How well do first-principles methods describe Yb5Au3 (I4/mcm)?

Lattice constant c: calculated: r²SCAN 14.07 Å | lab: 14.26 Å (diffraction)
Volume: calculated: r²SCAN 25.9 Å³/atom | lab: 27.06 Å³/atom (diffraction)
Lattice constant a: calculated: r²SCAN 7.675 Å | lab: 7.793 Å (diffraction)